When cubic gallium(III) nitride is calculated with LDA (remark: without LO-TO splitting), the ω_max(Γ) is 552 1/cm. As measured, it has a highest zone-centre phonon of 552 cm⁻¹.

When YIn₃N₄ [Cmmm, #65] is calculated with PBE (remark: without LO-TO splitting), the ω_max(Γ) is 545 1/cm.

We ran r²SCAN on cubic perovskite rubidium calcium tribromide and found that its theoretical energy band gap is 4.8 eV.

We ran PBEsol+D3 on CdZnAsBr [R3m, #160] and found that its frequency of the lowest Γ-point optical mode (negative values denote imaginary frequencies) is 45.54 1/cm.

We ran revTPSS on Fe2Pt3Ni3 [P4mm] and found that its theoretical energy band gap is 0.0 eV.

We ran PBE+D3(BJ) on HfSSe [P3m1] (+1% biaxial strain in the (0001) plane, other dimensions held) and found that its frequency of the lowest Γ-point optical mode (negative values denote imaginary frequencies) is 107.5 1/cm.

We ran HSE06@PBE on gallium(II) chloride [Pnna, #52] (+1.5% (001) biaxial strain) and found that its theoretical min. direct gap is 4.683 eV.

We ran rev-vdW-DF2 on CrNiAs₂Se₆ [C2, #5] (pressurized to 4 GPa) and found that its length of lattice vector a is 6.390 Å, its unit cell dimension b is 11.03 Å, its unit-cell edge length c is 6.071 Å, its ρ_calc is 6.036 g cm⁻³, its average nearest-neighbor distance ⟨dNN⟩ is 2.431 Å and its minimum distance from Ni to its nearest neighbors is 2.389 Å.

We ran SCAN on Ba2Ge2Se3Te3 [Cm] (remark: doubtful: it includes the strain energy of another functional's geometry) and found that its formation energy from the elements is -0.8 eV atom⁻¹.

When Ba2CoReO6 [Fm-3m] is calculated with SevenNet-0 (machine-learned potential) (remark: without LO-TO splitting), the ω_max(Γ) is 674 1/cm.

When GdCrB₄ [Pbam, #55] is calculated with PBE+U, the maximum local spin moment is 6.860 Bohr magnetons.

We ran PBEsol on InBN₂ [P3m1, #156] and found that its atomic volume is 10 Å³ per atom.